First-principles data

| Formula | Space group | System | Theory | Remark | Result | expt. |
|---|---|---|---|---|---|---|
| CsNaNiF6 | F-43m | - | GGA-PBE | doubtful | hole eff. mass (directional harmonic avg.) 6.095 m_0 | - |
| Ba1 Cl1 F1 | P4/nmm, no. 129 | under biaxial strain of -1.5% in the (100) plane, other dimensions fixed | GLLB-SC | - | m_e* 0.54 m_0 | - |
| CrTaTe4 | P2/m | spins alternating (010) planes | rev-vdW-DF2 | - | V/N 27 Å³/atom | - |
| strontium manganese iron oxide Sr2MnFeO6 | P4/mmm, no. 123 | biaxially strained by +1.5% in the (001) plane | LDA | - | largest atomic spin magnetic moment 2.724 μB | - |
| sodium beryllium antimonide NaBeSb | P63/mmc, no. 194 | biaxially strained by -0.8% in the (0001) plane | GGA-PBEsol | - | cell parameter a 4.107 angstrom; length of lattice vector c 9.205 angstrom; crystal density 3.797 g/cm³; avg. NN distance r_NN 2.682 angstrom; shortest center-to-vertex distance in the Na coordination polyhedron 3.304 angstrom; maximum first-shell Na–neighbour separation r_max 3.304 angstrom | unstrained NaBeSb (Ni2In type, P63/mmc): density 3.71 g/cm³ (directly measured density); unstrained NaBeSb (P63/mmc): a = 4.144, c = 9.32 Å (single crystal, powder and single-crystal diffraction) |
| K4AlTaCl12 | R-3m | +2.4% biaxial strain in the (10-10) plane | GGA-PBEsol | - | V/N 27 Å³/atom | - |
| cadmium zinc telluride CdZn3Te4 | P3m1, no. 156 | biaxially strained by -1.2% in the (0001) plane | GGA-PBEsol | - | cell parameter a 4.296 angstrom; length of lattice vector c 14.49 angstrom; crystal density 5.870 g/cm³; avg. NN distance r_NN 2.643 angstrom; shortest center-to-vertex distance in the Zn coordination polyhedron 2.620 angstrom; maximum first-shell Zn–neighbour separation r_max 2.634 angstrom | - |
| GaN (gallium nitride) | - | uniaxial [1-100] strain of -1% | GGA-PBEsol | - | lowest zone-centre optic mode frequency (negative when imaginary) 136.1 1/cm | - |
| hafnium tin oxide HfSn3O8 | Cmmm, no. 65 | external pressure of 1.5 GPa | HSE06@PBE | - | calculated bandgap 2.5 eV | - |
| α2-Ti3Ga | - | - | PET-OMat-S (machine-learned potential) | - | V/N 16 Å³/atom | volume 16.54 Å³/atom (diffraction) |
| rutile-type ruthenium dioxide | - | external pressure of 9 GPa | WC | - | mean density of states in a window of roughly ±0.2 eV centred on E_F 0.522 states/eV per atom | - |
| scandium indium aluminum nitride Sc2InAlN4 | R3m, no. 160 | - | PET-MAD-S 1.6 (machine-learned potential) | - | V/N 11 Å³/atom | - |